Computed values

Compound	Symmetry	Case	Theory	Remark	Result	measured
Hf<sub>2</sub>CuAl	Fm-3m	-	PBEsol	-	lowest optical phonon at the zone centre (negative if imaginary) 90.52 cm⁻¹	-
hexagonal close-packed titanium	-	pressurized to 4.5 GPa	r2SCAN	-	density of states within about 0.2 eV of the Fermi level 0.870 states/eV per atom; Drude plasma energy (mean over directions) 4.025 eV; Drude plasma energy (in the basal plane) 3.957 eV; Drude plasma energy (along c) 4.159 eV; resistivity times mean free path, ρλ (mean over directions) 11.79 10⁻¹⁶ Ω m²; resistivity times mean free path, ρλ (in the basal plane) 12.82 10⁻¹⁶ Ω m²	Ti (P63/mmc) at ambient pressure: plasma energy = 2.52 eV (Drude fit by eye to infrared optical constants)
Sr<sub>4</sub>TeS<sub>3</sub>	Pm-3m	-	LDA	-	bulk modulus 51 GPa	-
palladium monoselenide	P4<sub>2</sub>/mmc	-	PBEsol	without LO-TO splitting	highest zone-center phonon 276 cm⁻¹	-
Ru<sub>3</sub>Ir	P-6m2	-	PBEsol	-	phonon-limited resistivity at 300 K 7.4 μΩ cm	-
antifluorite dimagnesium silicide	-	-	WC	-	volume 21.1 Å³ per atom	volume = 21.34 Å³/atom (diffraction)
hexagonal close-packed osmium	-	-	PBE	-	density of states within about 0.2 eV of the Fermi level 0.602 states/eV per atom; mean Fermi velocity 7.683 10⁵ m/s; Drude plasma energy (mean over directions) 8.356 eV; Drude plasma energy (in the basal plane) 7.871 eV; Drude plasma energy (along c) 9.250 eV; resistivity times mean free path, ρλ (mean over directions) 5.594 10⁻¹⁶ Ω m²	-
aluminium antimonide	-	(001) biaxial strain, ε = +4.5%	PBEsol	-	longitudinal speed of sound in a polycrystal 4.452 km/s; transverse speed of sound in a polycrystal 2.603 km/s; elastic Debye temperature 275.6 K	unstrained AlSb (F-43m): longitudinal speed of sound = 4.85 km/s (298 K), transverse speed of sound = 2.84 km/s, Debye temperature = 292 K (referred to 0 K)
CsKH2F4	I422	-	PBEsol	doubtful: the cell and its end members may not have kept one structure	energy of mixing from KHF2 and CsHF2 in the I4/mcm structure 23.07 meV/atom	-
Na<sub>4</sub>H<sub>3</sub>I	Pm-3m	-	PBEsol	-	volume 22.3 Å³ per atom	-
Cd<sub>2</sub>STe	P-4m2	(001) biaxial strain, ε = +1.5%	PBEsol	-	lattice constant a 4.435 Å; lattice constant c 6.006 Å; density 5.404 g/cm³; mean distance to the nearest neighbour 2.630 Å; shortest distance from S to its first shell of neighbours 2.578 Å; longest distance from S to its first shell of neighbours 2.578 Å	-
rhombohedral sodium azide	-	-	r2SCAN	-	lattice constant a 3.588 Å; lattice constant c 15.27 Å; density 1.903 g/cm³; mean distance to the nearest neighbour 1.505 Å; shortest distance from Na to its first shell of neighbours 2.481 Å; longest distance from Na to its first shell of neighbours 2.481 Å	a = 3.646, c = 15.223 Å (diffraction), density = 1.846 g/cm³ (F5_1, trigonal)
GaAl<sub>3</sub>Sb<sub>2</sub>As<sub>2</sub>	P-4m2	-	PET-OMat-S (machine-learned potential)	-	elastic constant C44 42.06 GPa; Poisson's ratio (Hill average) 0.254; Vickers hardness (empirical estimate) 4.945 GPa; longitudinal speed of sound in a polycrystal 4.847 km/s; transverse speed of sound in a polycrystal 2.782 km/s; elastic Debye temperature 307.9 K	-
rock-salt rubidium bromide	-	-	LDA	-	volume 37.7 Å³ per atom	volume = 40.65 Å³/atom (diffraction)
L12 ScGa<sub>3</sub>	-	-	WC	-	theoretical band gap 0.00 eV	band gap = 0 eV (a metal, no gap)
rock-salt ZrN	Fm-3m	-	PBEsol	-	lattice constant a 4.552 Å; density 7.411 g/cm³; mean distance to the nearest neighbour 2.276 Å; mean distance from Zr to its 6 nearest neighbours 2.276 Å	a = 4.577 Å (fcc), density = 7.32 g/cm³ (cubic, 293 K)
zircon-type scandium orthoarsenate	I4<sub>1</sub>/amd	-	PBE	-	volume 12.0 Å³ per atom	-
CaCd<sub>2</sub>P<sub>2</sub>	P-3m1	(0001) biaxial strain, ε = +1.2%	PBEsol	-	strain normal to the (0001) plane -0.827 %	-
NbTaMo<sub>2</sub>	Fm-3m	-	PET-OMAD-S (machine-learned potential)	without LO-TO splitting	highest zone-center phonon 241 cm⁻¹	-
cubic strontium difluoride	Fm-3m	pressurized to 3 GPa	PBEsol	-	theoretical band gap 7.10 eV	-
AuCuSn<sub>2</sub>	P-3m1	-	r2SCAN	-	elastic Debye temperature 218.3 K	-
famatinite-type InGa<sub>3</sub>P<sub>4</sub>	-	-	PET-OMAD-S (machine-learned potential)	-	formation energy -0.34 eV per atom	-
hcp Hf	P63/mmc	+3% shear strain between [0001] and [11-20]	PBEsol	-	theoretical band gap 0.00 eV	unstrained Hf (P63/mmc): band gap = 0 eV (a metal, no gap)
NbGa3	I4/mmm	-	r2SCAN	doubtful	resistivity times mean free path, ρλ (along c) 41.58 10⁻¹⁶ Ω m²	-